Calculated properties

compound; symmetry; system; theory; remark; result; experimental value
orthorhombic Ba2SrLa5Ga12; Pmm2; -; r²SCAN+rVV10; -; "density 5.82 g/cm³; energy above competing phases 37 meV/atom; cohesive energy 3.88 eV/atom; states at Fermi level 0.48 per eV per atom"; -
cubic germanium disulfide; I-43m; (100) facet; r²SCAN+rVV10; -; surface energy 0.36 J/m2; -
monoclinic RbYSiS4; P21; -; DFT-r2SCAN; -; "shear modulus 16 GPa; Young's modulus 39 GPa"; -
orthorhombic Cs36TlBr39; Pmm2; -; r²SCAN+rVV10; -; calculated band gap 1.48 eV; -
tetragonal FeRh2Zn; I4/mmm; (114) facet; DFT-r2SCAN; -; work function 4.73 eV; -
Ca3N2; P-3m1; -; DFT-r2SCAN; -; formation energy -0.87 eV/atom; Ca3N2 (Ia-3): formation enthalpy -431 kJ/mol (298 K)
orthorhombic W4Ga; Cmme; -; DFT-r2SCAN; -; magnetic moment 0.00 μB/atom; -
tetragonal Sc2Hf8Sn2N9; P4/mmm; -; DFT-r2SCAN; -; volume 13.7 Å³/atom; -
monoclinic Ni31MnO32; P2/m; -; r²SCAN+U; -; "largest atomic moment 4.17 μB; magnetisation 0.06 T; lead of parallel spins over the best other order -107 meV per magnetic atom"; -
tetragonal In4Sb3Se; I-42m; (110) facet; r²SCAN+rVV10; -; surface energy 0.51 J/m2; -
2H-NbSe2; P63/mmc; -; r²SCAN+rVV10; -; formation energy -1.01 eV/atom; -
Y2ScSi2; P4/mbm; interstitial N; DFT-r2SCAN; -; "binding energy of one added N atom 3.81 eV; volume that one added N atom takes up 0.4 Å³; change of the cell's net moment with one N atom added -0.63 μB"; -
monoclinic CuNbMo2Se6; P2/m; -; r²SCAN+rVV10; -; formation energy -0.72 eV/atom; -
rhombohedral silver tantalate; R-3c; -; DFT-PBEsol; -; formation energy -2.02 eV/atom; -
hexagonal MgZn2O3; P61; (11-21) facet; DFT-r2SCAN; -; surface energy 1.46 J/m2; -
orthorhombic cobalt(III) oxide; Pbcn; (010) facet, no spin; r²SCAN+U; -; surface energy 2.51 J/m2; -
tetragonal KTl3F4; P4/nmm; (001) facet; r²SCAN+rVV10; -; surface energy 0.11 J/m2; -
GaGe2Bi; I-42d; -; HSE06 with spin-orbit coupling; -; calculated band gap 0.00 eV; -
monoclinic NaOH·H2O; P21/c; -; r²SCAN+rVV10; -; exfoliation energy 21.9 meV/Å²; -
orthorhombic SmNiGe; Pnma; no spin; DFT-r2SCAN; -; volume 18.4 Å³/atom; -
Ir5Pd2; R-3m; (0001) surface; DFT-r2SCAN; -; work function 4.95 eV; -
triclinic NaCa6MnW8O32; P1; (001) facet, on: anion; r²SCAN+U+rVV10; -; adsorption energy of H on an anion -1.25 eV; -
monoclinic In33Bi31O; Pm; -; r²SCAN+rVV10; -; formation energy -0.05 eV/atom; -
HgAsO3I; P-1; -; r²SCAN+rVV10; -; magnetic moment 0.00 μB/atom; -
tetragonal Ni9SiTe2; P-4m2; -; DFT-r2SCAN; the magnetic order is undecided; magnetic moment 0.30 μB/atom; -
tetragonal MgZnSnO4; P4122; -; DFT-HSE06; -; volume 11.5 Å³/atom; -
monoclinic YAgF4; Cm; (201) facet; DFT-r2SCAN; -; surface energy 0.61 J/m2; -
Pt2BiSb; P-6m2; -; rev-vdW-DF2; -; calculated band gap 0.00 eV; -
beta-MnO2; P42/mnm; -; r²SCAN+rVV10; -; "largest atomic moment 2.38 μB; magnetisation 0.00 T; lead of parallel spins over the best other order -61.4 meV per magnetic atom"; ordered moment 2.34 μB (for Mn)
hexagonal Ru4B3; P63mc; (0001) facet; DFT-r2SCAN; -; surface energy 2.72 J/m2; -
Ba10CuB5N12; Imma; neutral Ba vacancy, Ba-rich; r²SCAN+rVV10; -; formation energy 1.77 eV; -
trigonal Ti15O14N7; P-3; -; DFT-r2SCAN; -; "shear modulus 87 GPa; Young's modulus 217 GPa"; -